DFT results

* HfTiGe2O8 (P2/c), superlattice, 2/2 stacking: r²SCAN volume 9.9 Å³ per atom
* ZrNbVMn (P4/mmm), superlattice, 1/1 stacking: PBEsol volume 15.6 Å³ per atom
* ZnSnGePAs (P1): r²SCAN volume 22.0 Å³ per atom
* Fe2CoPdNi4 (Pmma), 2 + 2 superlattice: PBEsol volume 11.2 Å³ per atom
* VCoSi2 (P4/nmm): r²SCAN volume 12.1 Å³ per atom
* Ba2ZrTiO6 (P4mm), 1 + 1 superlattice: PET-OMat-S (machine-learned potential) volume 14.3 Å³ per atom
* Mg3Cd3SeSTe4 (Cm), superlattice, 1/1 stacking: r²SCAN volume 31.2 Å³ per atom
* BaAu2Al2 (P4/nmm): PBEsol volume 22.0 Å³ per atom
* LiPdCu6 (P4/nmm), superlattice, 2/2 stacking: PBEsol volume 11.8 Å³ per atom
* L12 TiAl3 (Pm-3m): r2SCAN+SOC volume 15.5 Å³ per atom
* Hg2SnGeAs4 (I-4): SG4 volume 26.5 Å³ per atom
* Cr3Si-type Mo3Si: r2SCAN+D3(BJ)-ATM+SOC volume 14.5 Å³ per atom [experimental value: volume = 14.58 Å³/atom (diffraction)]